Calculated properties

NdPO4 (P21/c) / PBE+D3 (remark: 4f levels left out) / theoretical smallest valence-to-conduction band separation at the same k-point: 5.81 eV
Tl2S (R3), on the r2SCAN+rVV10 structure / mBJ / theoretical smallest valence-to-conduction band separation at the same k-point: 1.55 eV; vs expt.: band gap 1.12 eV (anti-CdI2-type superstructure, optical absorption)
Tl2TeI6 (P2_1/c), on the r2SCAN+rVV10 structure / r2SCAN0 / theoretical smallest valence-to-conduction band separation at the same k-point: 2.90 eV; vs expt.: optical gap 1.47 eV (optical)
wurtzite-stannite Cu2CdGeS4 / r2SCAN+D3 / theoretical smallest valence-to-conduction band separation at the same k-point: 0.88 eV; vs expt.: band gap 2.05 eV (orthorhombic)